Q: What does GGA-PBE give for NiFe in P4/nmm, No. 129?
A: The magnetization M is 1.59 μB per atom.
In experiments on NiFe (alloy, Fm-3m), the saturation moment per atom is 1.64 μB (magnetic induction).

Q: What does SCAN give for VGe3 in Pm-3n, No. 223 (uniaxial [111] strain of +1.6%)?
A: The magnetization M is 0.50 μB per atom.